First-principles data

Crystal & Symmetry & Case & Theory & ωp,intra [eV] & measured \\
\hline
MoFe2B4 & #71 & wavelength: 633, thickness: 10 & r²SCAN, from the optical spectrum & 3.47 & - \\
Y6C3Te2 & C2/m & wavelength: 1550, thickness: 10 & r²SCAN, from the optical spectrum & 2.02 & - \\
Nb5Cu4Si4 & #87 & - & r²SCAN, from the optical spectrum & 2.53 & - \\
Fe3Co4Si & I4/mmm & - & r²SCAN, from the optical spectrum & 5.76 & - \\
RhIr2Te6 & #12 & - & r²SCAN, from the optical spectrum & 2.31 & - \\
Zr2Mo2C3 & #166 & - & r²SCAN, from the optical spectrum & 4.96 & - \\
LiSc3O4 & #139 & - & r²SCAN, from the optical spectrum & 5.10 & - \\
Sc3GeTe2 & #70 & - & r²SCAN, from the optical spectrum & 2.98 & - \\
Sc3Te4 & #160 & - & r²SCAN, from the optical spectrum & 2.18 & - \\
B33 ZrAl & - & - & r²SCAN, from the optical spectrum & 4.47 & - \\
TiCo3Ga2 & #164 & - & r²SCAN, from the optical spectrum & 2.97 & - \\
NiAs-type beryllium telluride & - & - & r²SCAN+rVV10, from the optical spectrum & 2.51 & - \\
HfTa4B6 & #65 & - & r²SCAN, from the optical spectrum & 4.25 & - \\
Cr3RhN & Pm-3m & - & r²SCAN, from the optical spectrum & 3.30 & - \\
Ta2NbAu2 & I4/mmm & - & r²SCAN, from the optical spectrum & 4.10 & - \\
1T-TaTe2 & P-3m1 & - & r²SCAN, from the optical spectrum & 4.20 & TaTe2 (C2/m): plasma energy = 2.83 eV (in the basal plane, 300 K, ab-plane reflectance) \\
SrLaTe2 & #166 & - & r²SCAN+rVV10, from the optical spectrum & 3.56 & - \\
Zr5Cu6 & #65 & - & r²SCAN, from the optical spectrum & 2.77 & - \\
HfMo2 & Fd-3m & - & r²SCAN, from the optical spectrum & 5.13 & - \\
HoMgSn & I4/mmm & - & r²SCAN, from the optical spectrum & 3.20 & - \\
Ti2V2C3 & R-3m & - & r²SCAN, from the optical spectrum & 3.52 & - \\
Ca2LaCu6 & #191 & - & r²SCAN, from the optical spectrum & 4.70 & - \\
Ca2Rh3Ga & #166 & - & r²SCAN, from the optical spectrum & 3.93 & - \\
Sr4Rh3C5 & C2/m & wavelength: 555, thickness: 200 & PBEsol, from the optical spectrum & 2.05 & - \\